{"compound": "BAs", "space_group": "Fm-3m, no. 225", "method": "PET-OMAD-S (machine-learned potential)", "volume [Å³ per atom]": 11.9, "experimental value": "BAs (F-43m): volume = 13.63 Å³/atom (diffraction)"}
{"compound": "Zr3Ti2O10", "space_group": "I4/mmm, no. 139", "method": "rigid-ion Morse (force field)", "lowest optical phonon at the zone centre (negative if imaginary) [cm⁻¹]": -131.0}
{"compound": "zinc-blende GaN", "space_group": "F-43m, no. 216", "method": "HSE06", "calculated band gap [eV]": 2.78, "experimental value": "band gap = 3.3 eV (zincblende, 0 K)"}
{"compound": "Sr3CrMn2O9", "space_group": "R3m", "method": "PBE+U", "net magnetic moment [μB per atom]": 0.13}
{"compound": "MgZnO2", "space_group": "P4/mmm, no. 123", "system": "-3% uniaxial strain along [100]", "method": "PBEsol", "energy relative to the unstrained cell [meV/atom]": 7.490, "uniaxial stress, positive in tension [GPa]": -8.413}
{"compound": "Ge2Ga2O5", "space_group": "P-3m1, no. 164", "system": "at 1.5 GPa", "method": "rev-vdW-DF2", "volume [Å³ per atom]": 11.7}
{"compound": "Ca3BaS", "space_group": "Pm-3m, no. 221", "method": "PET-OMAD-S (machine-learned potential)", "shear modulus (Hill average) [GPa]": 6.04, "Young's modulus (Hill average) [GPa]": 16.94, "elastic constant C11 [GPa]": 30.56, "elastic constant C12 [GPa]": 28.11, "elastic constant C44 [GPa]": 14.78}
{"compound": "Pr2S2Te", "space_group": "I4/mmm, no. 139", "system": "at 2 GPa", "method": "PBEsol", "volume [Å³ per atom]": 25.5}
{"compound": "Nb2CoAl", "space_group": "F-43m", "method": "MACE-MPA-0 (machine-learned potential)", "volume [Å³ per atom]": 15.4}
{"compound": "InGa4AlAs6", "space_group": "Cm, no. 8", "method": "PBEsol", "hole mass (harmonic mean over directions) [m_e]": 0.084}
{"compound": "Mg3SeTe2", "space_group": "P-3m1", "method": "PBEsol", "formation energy [eV per atom]": -0.95}
{"compound": "Fe3Ni5", "space_group": "Pmm2, no. 25", "system": "+1% biaxial strain in the (001) plane", "method": "PBE", "longest distance from Ni to its first shell of neighbours [Å]": 2.566, "strain normal to the (001) plane [%]": -0.741}
{"compound": "TaNb2C3", "space_group": "Immm, no. 71", "system": "-0.75% uniaxial strain along [001]", "method": "r2SCAN", "lattice constant a [Å]": 3.173, "lattice constant b [Å]": 4.482, "lattice constant c [Å]": 9.427, "density [g/cm³]": 9.977, "mean distance to the nearest neighbour [Å]": 2.228, "shortest distance from Ta to its first shell of neighbours [Å]": 2.217}
{"compound": "BiSbTe3", "system": "freestanding sheet, -1.5% biaxial strain in its plane", "method": "PBEsol", "ionization potential [eV]": 5.00}
{"compound": "VSnS4", "space_group": "Cmmm", "method": "PBEsol", "volume [Å³ per atom]": 20.2}
{"compound": "Ti4S7Te", "space_group": "Pm, no. 6", "system": "+2% biaxial strain in the (001) plane", "method": "r2SCAN", "remark": "doubtful", "density of states within about 0.4 eV of the Fermi level [states/eV per atom]": 0.366}